First-principles data

GeSiO4 in Cmmm, -1.2% uniaxial strain along [001] / MACE-MPA-0 (machine-learned potential) (remark: without LO-TO splitting) / highest Γ-point phonon frequency: 863 cm-1
GeSi3C3Sn in P3m1, no. 156, under biaxial strain of +3% in the (0001) plane / GGA-PBEsol / (0001) out-of-plane strain: -1.390 %
diamond-cubic Ge in Fd-3m / rVV10 / atomic volume: 25.0 Å3/atom; vs lab value: volume = 22.64 Å³/atom (298 K, diffraction)
InGa2Al3N6 in P3m1 / PBE0@PBE / theoretical direct gap Eg,dir: 3.041 eV
InGa2P2As in Imm2, no. 44 / GFN1-xTB (tight binding) / atomic volume: 23.6 Å3/atom
Cd4SnSiO8 in P2/m / GGA-PBE / density ρ: 6.953 g/cc / avg. NN distance rNN: 2.061 Å / unit cell dimension a: 5.606 Å / lattice constant b: 3.114 Å / lattice parameter c: 9.919 Å / conventional unit-cell parameter β: 92.22 degrees
ordered InSe0.5S0.5, two-dimensional structure / r²SCAN+rVV10 (remark: doubtful) / E_vac − E_CBM: 4.37 eV
WSSe in R3m, +1.5% biaxial strain in the (0001) plane, other dimensions held / SevenNet-l3i5+D3(BJ) (machine-learned potential) (remark: without LO-TO splitting) / highest Γ-point phonon frequency: 397 cm-1; vs lab value: WSSe (P3m1): highest zone-centre phonon = 422 cm⁻¹ (film, 1 layer, 10 K, Raman)
Sr2Mn2O5 in Pbam, no. 55 / PBE+U / unit cell dimension a: 5.623 Å / lattice constant b: 11.01 Å / lattice parameter c: 3.853 Å; vs lab value: a = 5.523, b = 10.761, c = 3.811 Å (diffraction, on the paper's own axes)
indium monosulfide in C2/m, no. 12, P = 1.5 GPa / DFT-LDA / atomic volume: 20.8 Å3/atom; vs lab value: InS (Pnnm) at ambient pressure: volume = 23.29 Å³/atom (diffraction)
ordered Sn0.125Si0.375Ge0.5 in I-42m, no. 121, shear strain of +1.2% between the [001] and [110] directions / GFN1-xTB (tight binding) / lowest zone-centre optic mode frequency (negative when imaginary): 59.27 cm-1
HfWO5 in Pm, -2% biaxial strain in the (010) plane / GGA-PBE (remark: doubtful: the gap is so narrow that the bands may be crossed or inverted) / theoretical band-gap energy: 0.14 eV
InBSb2 in R3m, no. 160, P = 3 GPa / GGA-PBE / atomic volume: 25.4 Å3/atom
Ti3VSi2Ge2 in Pmmm, no. 47, under biaxial strain of +1.6% in the (001) plane / GGA-PBEsol (remark: doubtful: the average over energy may be far from the value at the Fermi level itself, and can even change the other way) / near-Fermi-level density of states (DOS, window half-width ≈ 0.2 eV): 0.680 states/eV per atom
BiSb3Se6 in R3m / HSE (remark: doubtful: the step to a band edge, which was taken from another method's bands, may not hold here) / theoretical band-gap energy: 0.00 eV
Al2PAs in C2 / PET-MAD-S 1.6 (machine-learned potential) / ΔHf: -0.67 eV/atom